Computed values

* CsPO3 in #19: r2SCAN+rVV10 cell volume per atom 18.1 A^3/atom
* CaSn2BrCl5 in #38: r2SCAN+rVV10 cell volume per atom 25.2 A^3/atom
* Rh2O3 (rhodium oxide) in #60: r²SCAN cell volume per atom 10.2 A^3/atom
* LiSrC2N in #1, spin polarisation off: r²SCAN cell volume per atom 14.5 A^3/atom
* CsCuS in Pnma: GGA-PBE cell volume per atom 36.8 A^3/atom
* intermetallic TcAl2 in #139: r²SCAN cell volume per atom 14.3 A^3/atom
* Cs2Ag2SnTe4 (cesium silver tin telluride) in #72: r2SCAN+rVV10 cell volume per atom 36.4 A^3/atom
* Cs2O2 (cesium oxide) in #71: r²SCAN cell volume per atom 26.3 A^3/atom; vs experiment: volume 26.11 Å³/atom (diffraction)
* intermetallic Sc2OsPt in #225: r²SCAN cell volume per atom 16.9 A^3/atom
* Rb2CuScF6 in Fm-3m: r2SCAN+rVV10 cell volume per atom 15.1 A^3/atom
* Mn9O8Cl2 in #166: r2SCAN+U cell volume per atom 12.6 A^3/atom
* intermetallic TbOsGa3 in #221: GGA-PBE cell volume per atom 17.9 A^3/atom; vs experiment: volume 17.54 Å³/atom (diffraction)
* DySCl in #14: GGA-PBE cell volume per atom 25.0 A^3/atom
* V3CAs in #63: r2SCAN+rVV10 cell volume per atom 11.9 A^3/atom; vs experiment: volume 12.21 Å³/atom (diffraction)
* MnSnWO6 (manganese tin tungsten oxide) in #102: r2SCAN+U cell volume per atom 11.8 A^3/atom
* (BrCl)(Cl2)(ICl3) in #1: rev-vdW-DF2 cell volume per atom 29.6 A^3/atom